According to GGA-PBEsol, Pb₂CGe (No. 31) has a volume of 24 Å³/atom.
According to rigid-ion Morse (force field), ZrTi₃O₈ (No. 21) (-1.5% uniaxial strain along [001]) has a volume of 12 Å³/atom.
According to rVV10, NaCl-type ThN has a volume of 18 Å³/atom. Measurements on it find a volume of 17.07 Å³/atom (diffraction).
According to rev-vdW-DF2, CdS (No. 154) (remark: doubtful) has a volume of 21 Å³/atom. Experimentally, CdS (F-43m) has a volume of 24.81 Å³/atom (diffraction).
According to PET-MAD-S 1.6 (machine-learned potential), MgHgZnS₃ (No. 156) has a volume of 18 Å³/atom.
According to GGA-PBEsol, In₄AlP₅ (No. 8) (-1.5% uniaxial strain along [010]) has a volume of 24 Å³/atom.
According to PET-OMat-S+D3(BJ) (machine-learned potential), Ta3VSe10 (Amm2) has a volume of 31 Å³/atom.
At the PET-OMat-S (machine-learned potential) level, Li₃Bi (No. 194) shows a volume of 21 Å³/atom.
According to CHGNet 0.3.0 (machine-learned potential), PbZrO₃ (No. 38) has a volume of 15 Å³/atom. Experimentally, it has a volume of 14.36 Å³/atom (diffraction).
According to LDA, MgZnF4 (Cmmm) has a volume of 11 Å³/atom.
According to r²SCAN, HfZrTi₂O₈ (No. 89) (-3% uniaxial strain along [110]) has a volume of 10 Å³/atom.
At the PBE+D3 level, cubic CsPbF3 (Pm-3m) (-1.5% biaxial strain in the (001) plane) shows a volume of 23 Å³/atom. When unstrained CsPbF3 (Pm-3m) is measured, the volume is 22.12 Å³/atom (diffraction).
At the SevenNet-l3i5 (machine-learned potential) level, La₂HgSnO₆ (No. 148) shows a volume of 16 Å³/atom.
At the PET-OMAD-S (machine-learned potential) level, TaTiC₂ (No. 166) (-1.2% uniaxial strain along [1-100]) shows a volume of 10 Å³/atom.
At the PBE+D3 level, GeSiS₄ (No. 82) shows a volume of 23 Å³/atom.
At the GGA-PBEsol level, TiP (No. 187) shows a volume of 15 Å³/atom.
At the PET-OMat-S (machine-learned potential) level, O3-NaRhO2 (R-3m) shows a volume of 11 Å³/atom. When it is measured, the volume is 10.75 Å³/atom (diffraction).
According to GGA-PBEsol, SbFeO₃ (No. 160) (remark: not the ground state) has a volume of 12 Å³/atom.
At the MACE-MPA-0 (machine-learned potential) level, Sc₅In₂N₇ (No. 139) (+2% biaxial strain in the (110) plane) shows a volume of 12 Å³/atom.
At the GGA-PBE level, zinc blende SiGe (No. 216) shows a volume of 22 Å³/atom.
At the rev-vdW-DF2 level, AlB₂N₃ (No. 38) (at 3 GPa) shows a volume of 9 Å³/atom.
According to GGA-PBE, Ta₃W₄ (No. 146) has a volume of 17 Å³/atom.
According to GGA-PBEsol, Mg2GeO2Se2 (Cm) (-1.5% uniaxial strain along [010]) has a volume of 20 Å³/atom.
At the GGA-PBEsol level, Li2CaSiO4 (I-42m) (at 2.5 GPa) shows a volume of 10 Å³/atom. Measurements on Li2CaSiO4 (I-42m) at ambient pressure find a volume of 10.33 Å³/atom (diffraction).
At the PET-OMAD-S (machine-learned potential) level, Rb₂Mg₈YLuSb₈ (No. 12) (-2% biaxial strain in the (001) plane) shows a volume of 28 Å³/atom.
At the WC level, WTiV₂O₈ (No. 6) shows a volume of 10 Å³/atom.
According to GGA-PBE, InGa₂AlO₆ (No. 8) (+1% uniaxial strain along [001]) has a volume of 12 Å³/atom.
According to TPSS, PtAg (Pm-3m) has a volume of 16 Å³/atom.
According to PBEsol+D3, beta-Si₃N₄ has a volume of 10 Å³/atom. As measured, it has a volume of 10.39 Å³/atom (150 K, diffraction).
According to GGA-PBE, PbTi₂SnO₆ (No. 225) has a volume of 12 Å³/atom.
At the rSCAN level, GaAl (No. 166) (-3% biaxial strain in the (0001) plane) (remark: doubtful: the k-mesh, or the interpolation on it, may be too coarse) shows a volume of 17 Å³/atom.
According to GGA-PBE, HgB₂TiO₆ (No. 148) (-0.75% biaxial strain in the (0001) plane) has a volume of 11 Å³/atom.